Calculated properties

As measured, MnNi4 (alloy, Fm-3m) has a Young's modulus of 191 GPa (nanoindentation). MACE-MPA-0 (machine-learned potential) gives MnNi4 (I4/m) an arithmetic mean of the Voigt and Reuss shear moduli of 82.46 GPa, an E_Hill of 213.2 GPa, an elastic stiffness coefficient c11 of 257.9 GPa, an elastic stiffness coefficient c12 of 107.5 GPa, an elastic stiffness coefficient c13 of 143.4 GPa and an elastic stiffness coefficient c33 of 240.1 GPa.
AM05 gives rhombohedral CsRbSrSe₂O₈ (R3m) (remark: doubtful: it includes the strain energy of another functional's geometry) an E_mix (ref. Rb₂SrSe₂O₈ and Cs₂SrSe₂O₈, both R-3m) of 2.538 meV/atom.
DFT (r2SCAN) gives trigonal BeCd₂Te₃ (P3m1) ((0001) in-plane biaxial strain of +2.4%) a lattice strain Δd/d0 of the (0001) planes of -1.565 %.
r²SCAN+D3(BJ) gives Ra2ZrSnO6 (Fm-3m) an effective mass of electrons of 0.45 m_e.
GW (G₀W₀@r²SCAN) gives triclinic CdAgGaSe₂S (P1) (keeping the MgAgGaSe₂S lattice) a calculated lowest direct band-gap energy E_dir of 1.141 eV.
DFT-LDA predicts that hexagonal LuIr (P6₃/mmc) (uniaxially strained by +2.4% along [0001]) has an electronic DOS in a window of about ±0.2 eV centered on the Fermi energy of 0.923 states/eV per atom and a mean Fermi speed of 3.329 10⁵ m/s.
hybrid DFT (HSE06) gives rhombohedral Sn₄Ge₃PbSi₂ (R3m) a V/N of 28.7 Å^3/atom.
MACE-MPA-0 (machine-learned potential) predicts that orthorhombic InGa₆P₇ (Imm2) ((001) in-plane biaxial strain of +0.8%) has an E_strained − E_unstrained of 1.019 meV/atom and a mean in-plane stress (negative in compression) of 0.934 GPa.
rigid-ion Morse (force field) predicts that ilmenite-type ZnGeO₃ (R-3) has a V/N of 9.7 Å^3/atom.
HISS predicts that Sr4PN3 (Cm) (remark: doubtful: it relaxed to a cell whose proportions differ from the given one's by over 8%) has a V/N of 24.1 Å^3/atom.
hybrid DFT (HSE06) predicts that hexagonal BaLiSn (P6₃/mmc) has a formation energy from the elements of -0.48 eV atom⁻¹.
DFT (PBEsol) predicts that rhombohedral RuCuBi₂O₆ (R3) (remark: not the ground state; doubtful: the cell's symmetry or starting geometry may have kept it from a lower structure; without LO-TO splitting) has a highest optical phonon frequency at Γ of 587 1/cm.
PET-OMat-S+D3(BJ) (machine-learned potential) predicts that rhombohedral Sb₂Se₂Te (R-3m) (uniaxially strained by -2% along [11-20]) has an E_strained − E_unstrained of 1.608 meV/atom and a uniaxial tensile stress (negative in compression) of -0.884 GPa.
MACE-MPA-0+D3(BJ) (machine-learned potential) gives monoclinic NaTaOCl₄ (C2) ((100) in-plane biaxial strain of -0.8%) a minimum optical phonon frequency ω_min at the Γ point (imaginary modes negative) of -48.99 1/cm.
r²SCAN+SOC predicts that tetragonal ZnAu₂Al (P4/mmm) has a V/N of 15.7 Å^3/atom.
DFT-LDA gives trigonal MgCd₂S₃ (P-3m1) a calculated lowest direct band-gap energy E_dir of 1.228 eV.